Calculated properties

| formula | space group | case | functional | result | expt. |
|---|---|---|---|---|---|
| thenardite (Na2SO4) | Fddd | (001) surface, 6.2 Å film | PBEsol | electron affinity 2.25 eV | - |
| GaInO3 | R32 | - | HSE06@PBE | calculated band gap 3.24 eV | GaInO3 (β-Ga2O3 type, C2/m): band gap 3.3 eV (approximate) |
| SrZn2Sb2 | P-3m1 | - | r2SCAN | calculated band gap 0.00 eV | band gap 0.27 eV (polycrystal, thermal gap from the Seebeck maximum) |
| RbGeCl3 | P2_1/m | - | r2SCAN | volume 31.0 Å³/atom | volume 30.86 Å³/atom (diffraction) |
| Ta2NbN3 | P-62c | (10-10) slab, 9.0-Å-thick slab | PBEsol | surface energy 3.46 J/m2 | - |
| SnGe3Se4 | Pm-3m | - | HSE03 | calculated band gap 0.00 eV | - |
| Ga3P2As | Imm2 | (100) surface, 7.8 Å film | PBEsol | electron affinity 4.17 eV | - |
| CrSBr | Pmmn | nanosheet, 1L | HSE06 | largest spin moment on one atom 3.096 μB | - |